Simulation summary

[DFT (r2SCAN)] orthorhombic CaSnO3 [#62]: volume = 12.4 Å³/atom; vs measured: volume = 12.42 Å³/atom (diffraction)
[DFT (r2SCAN)] tetragonal SrCaPd2H2 [#99]: volume = 16.5 Å³/atom
[DFT (r2SCAN)] rhombohedral CoSCl6 [#148]: volume = 21.3 Å³/atom
[DFT (r2SCAN)] Na2GeWN4 [Pc]: volume = 14.3 Å³/atom